ordered Mg<sub>0.8</sub>Zn<sub>0.2</sub>O in C2/m by r2SCAN meta-GGA => ΔH<sub>f</sub> -2.7 eV atom⁻¹
Ag<sub>2</sub>As<sub>2</sub>S<sub>3</sub>Se<sub>3</sub> in Cm by PBE+rVV10L (remark: doubtful: it includes the strain energy of another functional's geometry) => ΔH<sub>f</sub> 0.0 eV atom⁻¹
Ba<sub>2</sub>TiMnSb<sub>4</sub> in I-4m2 by PET-OMat-S (machine-learned potential) => ΔH<sub>f</sub> -0.6 eV atom⁻¹
chalcopyrite ZnSiAs2 in I-42d by DFT (PBEsol) => ΔH<sub>f</sub> -0.2 eV atom⁻¹ [experiment: formation enthalpy = -92.9 kJ/mol, or -0.241 eV/atom]
As<sub>3</sub>SbSe<sub>3</sub>Te<sub>3</sub>, 2D sheet by r2SCAN meta-GGA (remark: doubtful: it includes the strain energy of another functional's geometry) => ΔH<sub>f</sub> 0.0 eV atom⁻¹
Hf<sub>8</sub>BN<sub>3</sub>O<sub>4</sub> in R-3m by DFT (PBEsol) => ΔH<sub>f</sub> -2.1 eV atom⁻¹
NbMoS<sub>2</sub>Se<sub>2</sub> in Pm by MACE-MPA-0 (machine-learned potential) (remark: doubtful: it includes the strain energy of another functional's geometry) => ΔH<sub>f</sub> -0.8 eV atom⁻¹
NaTl-type LiZn by DFT (PBE) => ΔH<sub>f</sub> -0.2 eV atom⁻¹
ordered Cd<sub>0.5</sub>Hg<sub>0.5</sub>Cl<sub>2</sub> in C2/m, 2D sheet, 1-layer by PET-OMat-S+D3(BJ) (machine-learned potential) => ΔH<sub>f</sub> -1.0 eV atom⁻¹
ordered Sn<sub>0.5</sub>Si<sub>0.5</sub>O<sub>2</sub> in P2<sub>1</sub> by MACE-MPA-0 (machine-learned potential) (remark: doubtful: it relaxed to a cell whose proportions differ from the given one's by over 8%) => ΔH<sub>f</sub> -2.2 eV atom⁻¹
potarite (PdHg) in P4/mmm by DFT-LDA => ΔH<sub>f</sub> -0.3 eV atom⁻¹ [experiment: formation enthalpy = -11.3 kcal/mol, or -0.245 eV/atom]
Ba6N2BiAs in Fm-3m by DFT-LDA (remark: doubtful: it includes the strain energy of another functional's geometry) => ΔH<sub>f</sub> -1.1 eV atom⁻¹
α-WC by DFT (PBE) => ΔH<sub>f</sub> -0.2 eV atom⁻¹ [experiment: formation enthalpy = -38.09 kJ/mol (298 K)]
ilmenite-type LiNbO<sub>3</sub> by r2SCAN+rVV10 => ΔH<sub>f</sub> -2.8 eV atom⁻¹ [experiment: LiNbO3 (rhombohedral, R3c): formation enthalpy = -1342 kJ/mol (powder, 298 K, oxide melt solution calorimetry with thermochemical cycle)]
LaFe<sub>2</sub>Ir<sub>2</sub>As<sub>12</sub> in C2/m by r2SCAN meta-GGA (remark: doubtful: it includes the strain energy of another functional's geometry) => ΔH<sub>f</sub> -0.5 eV atom⁻¹
Sc<sub>2</sub>ZnSnO<sub>6</sub> in R3 by r2SCAN meta-GGA (remark: doubtful: it includes the strain energy of another functional's geometry) => ΔH<sub>f</sub> -2.8 eV atom⁻¹